{"formula": "Fe6YGe6", "sg": "Cmcm", "xc": "DFT-PBE", "E_form [eV per atom]": -0.28}
{"formula": "AgCoFe2", "sg": "Pmmm", "xc": "DFT-PBEsol", "E_form [eV per atom]": 0.25}
{"formula": "PtSnS4", "sg": "P2/m", "xc": "SevenNet-0 (machine-learned potential)", "remark": "doubtful: it includes the strain energy of another functional's geometry", "E_form [eV per atom]": -0.31}
{"formula": "Pt9NdEu2", "sg": "R-3m", "xc": "PBE+U", "E_form [eV per atom]": -0.78}
{"formula": "PbSn2Si", "sg": "Pmm2", "xc": "TPSS", "remark": "doubtful: it includes the strain energy of another functional's geometry", "E_form [eV per atom]": 0.28}
{"formula": "Fe9Mo3Tb", "sg": "Imm2", "xc": "DFT-PBE", "E_form [eV per atom]": -0.01}
{"formula": "Sb2SeTe2", "sg": "R3m", "xc": "DFT (LDA)", "remark": "doubtful: it includes the strain energy of another functional's geometry", "E_form [eV per atom]": -0.15}
{"formula": "Cs2BiAsO4", "sg": "C2", "xc": "DFT-PBEsol", "E_form [eV per atom]": -1.28}
{"formula": "Fe2OSe", "sg": "P4/mmm", "xc": "rVV10", "remark": "not the ground state", "E_form [eV per atom]": -0.46}
{"formula": "gallium(III) phosphide (GaP)", "sg": "R-3m", "xc": "RPBE+D3", "E_form [eV per atom]": -0.33, "experiment": "GaP (F-43m): formation enthalpy = -24 kcal/mol (298 K)"}
{"formula": "Eu2Pd2Sn", "sg": "P4/mbm", "xc": "PBE+U", "E_form [eV per atom]": -0.66}
{"formula": "ordered Hf0.75Zr0.25N", "sg": "C2/m", "xc": "WC", "remark": "doubtful: it includes the strain energy of another functional's geometry", "E_form [eV per atom]": -1.89}
{"formula": "ordered W0.5Mo0.5Rh3", "sg": "P-6m2", "xc": "MACE-MPA-0 (machine-learned potential)", "E_form [eV per atom]": -0.25}
{"formula": "HgSiNP", "sg": "P3m1", "xc": "MACE-MPA-0 (machine-learned potential)", "E_form [eV per atom]": 0.09}
{"formula": "TlSc3N", "sg": "Pm-3m", "xc": "DFT-PBEsol", "E_form [eV per atom]": -1.20}
{"formula": "Al8MoTi3", "sg": "Imm2", "xc": "DFT-PBEsol", "E_form [eV per atom]": -0.37}
{"formula": "yttrium tantalate (YTaO4)", "sg": "P-4m2", "xc": "DFT-PBE", "E_form [eV per atom]": -3.03, "experiment": "YTaO4 (M' monoclinic, P2/c): formation enthalpy = -2067 kJ/mol (powder, 298 K, oxide melt solution calorimetry with literature oxide enthalpies)"}
{"formula": "YGa2BN4", "sg": "Pm", "xc": "SevenNet-l3i5 (machine-learned potential)", "E_form [eV per atom]": -0.54}
{"formula": "ordered Ta0.5Nb0.5Si2", "sg": "P2", "xc": "PET-MAD-S 1.6 (machine-learned potential)", "E_form [eV per atom]": -0.50}
{"formula": "CrFePd2P2", "sg": "P-62m", "xc": "PET-OMat-S (machine-learned potential)", "E_form [eV per atom]": -0.29}
{"formula": "Ga2Al2NAs3", "sg": "P-4m2", "xc": "PET-OMAD-S (machine-learned potential)", "E_form [eV per atom]": -0.40}
{"formula": "ordered HfSi0.5Ge0.5", "sg": "C2/m", "xc": "DFT-PBEsol", "E_form [eV per atom]": -0.54}
{"formula": "ordered SnCd0.5Hg0.5Te2", "sg": "Cm", "xc": "DFT-PBEsol", "E_form [eV per atom]": -0.20}
{"formula": "Al2InSc4N7", "sg": "R3m", "xc": "DFT-PBE", "E_form [eV per atom]": -1.31}